DFT results

[MVS] intermetallic BaCaSn, (001)-oriented slab, about 10 Å thick, with strontium in place of the outermost barium: ionization potential = 2.7 eV
[HSEsol] SrHgO2, (11-20) film, about 12 Å thick: ionization potential = 5.4 eV
[PBEsol] Y2Cu2O5 (space group C2/m), (010) surface, 5.8 Å film: ionization potential = 4.4 eV
[HSE06+D3(BJ)] titanium platinum selenide (Ti₂Pt₃Se₁₀) (space group C2/m), freestanding sheet, layer number N = 1: ionization potential = 5.5 eV
[HSE06+D3] ZrS₂ (zirconium disulfide) (space group R3̄m), freestanding sheet, number of layers: 2: ionization potential = 7.1 eV [lab value: ZrS2 (P-3m1): ionisation energy = 6.9 eV (single crystal, (001) face, photoemission threshold)]
[PBEsol+D3(BJ)] BaSeSrTe(112̄0) surface (space group R3m), 4.6-Å-thick slab: ionization potential = 4.5 eV
[optB86b-vdW] YS₂ (yttrium disulfide) (space group P2₁/c), (0 0 1) slab, 11.6-Å-thick slab: ionization potential = 5.5 eV
[HSE06] ClF₂GeK(0 1 0) surface (space group P2₁/m), 8.8-Å-thick slab: ionization potential = 6.7 eV